Within LDA, Al5 Pt4 Rh1 [No. 123] (in the unit cell of RhNi₄Al₅) is found to have an electronic density of states near the Fermi level (within about 0.2 eV) of 0.373 states/eV per atom.

Within HSE06, BaAl2PtAu [I4mm] is found to have a lowest q = 0 optical phonon frequency ν_opt (minus sign if imaginary) of 74.85 cm⁻¹.

Within PET-OMat-S (machine-learned potential), Cu1 Hf1 In1 Se3 [No. 63] is found to have a compression modulus of 37 GPa.

Within optB88-vdW, Zn3Al [C2/m] (-1% biaxial strain in the (010) plane) is found to have an electronic density of states near the Fermi level (within about 0.2 eV) of 0.280 states/eV per atom and an avg. Fermi velocity vF of 13.68 10⁵ m/s.

KAgF6 [R-3m] (at 6 GPa) was studied in LDA, where its lowest q = 0 optical phonon frequency ν_opt (minus sign if imaginary) equals -91.41 cm⁻¹, its one-third of the trace of the high-frequency dielectric tensor equals 3.979 and its long-wavelength index of refraction (isotropic average) equals 1.995.

Au2 Ba1 Ca1 Zn1 [No. 119] was studied in MS2 (remark: doubtful: it includes the strain energy of another functional's geometry), where its heat of formation equals -0.49 eV/atom.

As1 Ge1 Ru2 Sr1 [No. 107] (+3% biaxial strain in (001), no Poisson relaxation) was studied in HISS, where its calculated bandgap energy equals 0.00 eV.

ordered In₀.₅Ga₀.₂₅Al₀.₂₅P₀.₇₅Sb₀.₂₅ [No. 8] was studied in LDA (remark: doubtful: it includes the strain energy of another functional's geometry), where its heat of formation equals -0.23 eV/atom.

Within HSEsol, Ag2InGaSeTe3 [P1] is found to have an electron band mass of 0.09 m₀.

Within PET-OMAD-S (machine-learned potential), Ca3 Se4 Sn1 [No. 221] is found to have a compression modulus of 52 GPa.

MgWSe4 [C2/c] was studied in HSE12, where its calculated bandgap energy equals 0.80 eV.

Within HSE06, Ca1 Ni4 O4 S4 [No. 12] is found to have a volume of 13.6 Å^3/atom.

ordered Mg₀.₂₅Hg₀.₂₅Zn₀.₅Te [No. 156] (-3% biaxial strain in (0001), no Poisson relaxation) was studied in PBEsol, where its calculated minimum direct band gap equals 0.546 eV.

Ag1 As1 Ga2 Se2 [No. 119] was studied in PET-OMat-S (machine-learned potential), where its compression modulus equals 52 GPa.

F2 Hf1 O3 Sr2 [No. 129] was studied in SevenNet-l3i5 (machine-learned potential), where its heat of formation equals -3.51 eV/atom.

O8 Si1 Zr3 [No. 121] was studied in SevenNet-0 (machine-learned potential), where its volume equals 11.1 Å^3/atom.

Within PET-OMat-S (machine-learned potential), Ni2Zn2Ge [P-3m1] is found to have a volume of 13.9 Å^3/atom.

Within PBEsol, cesium hexabromotungstate(V) [No. 166] (biaxially strained by +3% in the (0001) plane) is found to have a calculated bandgap energy of 0.00 eV.

magnesium sulphide [No. 136] (external pressure of 6 GPa) was studied in optB88-vdW, where its volume equals 16.9 Å^3/atom. Experimentally, MgS (Fm-3m) at ambient pressure has a volume of 17.61 Å³/atom (diffraction).

ilmenite-type ZnGeO3 [R-3] (+2.4% biaxial strain in the (0001) plane) was studied in PBEsol, where its lowest q = 0 optical phonon frequency ν_opt (minus sign if imaginary) equals 118.9 cm⁻¹, its one-third of the trace of the high-frequency dielectric tensor equals 4.658, its long-wavelength index of refraction (isotropic average) equals 2.158 and its optical anisotropy Δn (ne − no) equals -0.078.

Within r2SCAN, ordered YRh₂Al₀.₅Ga₁.₅ [No. 38] is found to have a volume of 17.7 Å^3/atom.

rock-salt rubidium chloride [No. 225] was studied in GW (G0W0 from r²SCAN), where its calculated bandgap energy equals 8.01 eV. Experimentally, it has a band gap of 8.5 eV (rock salt, mostly low-temperature values).

Ag1 As1 Li2 S4 [No. 121] (biaxially strained by +1.5% in the (100) plane) was studied in HSE06, where its calculated minimum direct band gap equals 2.933 eV.

Ba1 La3 Zn2 [No. 99] was studied in r2SCAN (remark: without LO-TO splitting), where its ω_max(Γ) equals 125 cm⁻¹.

Within LDA, ordered Hg₀.₂Zn₀.₈S [No. 82] is found to have a mh* (harmonic average over directions) of 0.290 m₀.

Al1 As2 In2 N1 [No. 156] was studied in LDA (VWN), where its electronic density of states near the Fermi level (within about 0.2 eV) equals 0.119 states/eV per atom.

Within SCAN+rVV10, Hf2 La1 Na1 O6 [No. 146] (remark: doubtful) is found to have a volume of 13.0 Å^3/atom.

Within HSE06, Ag2SnGeBr6 [R3] (-1.5% uniaxial strain along [0001]) (remark: without LO-TO splitting) is found to have an ω_max(Γ) of 211 cm⁻¹.

Al1 B1 P2 [No. 115] (uniaxial [110] strain of -1.5%) was studied in r²SCAN+D3(BJ), where its calculated minimum direct band gap equals 0.972 eV.

Within HSE06, Al1 Na1 Se2 [No. 5] (uniaxial [010] strain of +2.4%) is found to have a calculated minimum direct band gap of 3.756 eV.

Within r2SCAN, Al1 Ge3 Ru4 [No. 229] is found to have a heat of formation of -0.38 eV/atom.

Within LDA (VWN), Au2 Sb1 [No. 194] is found to have an electronic density of states near the Fermi level (within about 0.2 eV) of 0.348 states/eV per atom.